Calculated properties

At the PET-OMat-S (machine-learned potential) level, HfZr3Zn2Al6 (R3m, No. 160) (remark: without LO-TO splitting) shows a highest Γ-point phonon frequency of 459 cm⁻¹. At the DFT (r2SCAN) level, Mn4Sb2AsP (P-3m1, No. 164) shows a calculated electronic band gap of 0.0 eV. When Rb2SnCl6 (Fm-3m) is measured, the volume is 28.94 Å³/atom (diffraction). At the DFT (r2SCAN) level, vacancy-ordered double perovskite rubidium hexachlorostannate shows a mean atomic volume of 29 Å^3/atom. According to DFT (PBEsol), La4Zn3 (R-3) has an elastic stiffness c33 of 79.80 GPa, an elastic stiffness c44 of 13.93 GPa, a Poisson's ratio (Hill) of 0.345, a polycrystalline P-wave velocity of 3.139 km/s, a v_t (polycrystal) of 1.528 km/s and an elastic-constant Debye temperature T_D of 172.8 K.